DFT results

| Crystal | Space group | Case | Method | Remark | Result | experiment |
|---|---|---|---|---|---|---|
| Ni2Si | P-62m, hexagonal | under 5 GPa | r2SCAN meta-GGA | - | V/N 10 Å³ per atom | Ni2Si (P63/mmc) at ambient pressure: volume 10.22 Å³/atom (diffraction) |
| RbSe4I | F-43m, cubic | - | DFT (PBE) | - | V/N 49 Å³ per atom | - |
| Hg5Se2Te3 | R3m | +3% biaxial strain in the (001) plane, other dimensions held | DFT (PBE) | without LO-TO splitting | highest optical phonon frequency at Γ 141 cm^-1 | - |
| AgCu2Al | P3m1 | on the lattice of AgCu2Sn | DFT (PBEsol) | doubtful | D(E) averaged from about 0.4 eV below to about 0.4 eV above EF 0.280 states/eV per atom | - |
| SrAl2Te4 | I422, tetragonal | in the BaAl2Te4 lattice | DFT (PBEsol) | - | VRH shear modulus G 12.83 GPa; VRH-averaged elastic modulus E 31.69 GPa; c11 26.64 GPa; c12 14.51 GPa; c13 10.87 GPa | - |
| MgCo3O4 | P3m1, trigonal | - | PET-OMat-S (machine-learned potential) | without LO-TO splitting | highest optical phonon frequency at Γ 593 cm^-1 | - |
| InGa2AlO6 | Cm, monoclinic | - | DFT (PBEsol) | - | electron band mass 0.24 mₑ | - |
| WMoS2Se2 | P3m1 | +2.4% biaxial strain in the (0001) plane | PBE+D3(BJ) | doubtful | static dielectric constant ε0 14 | - |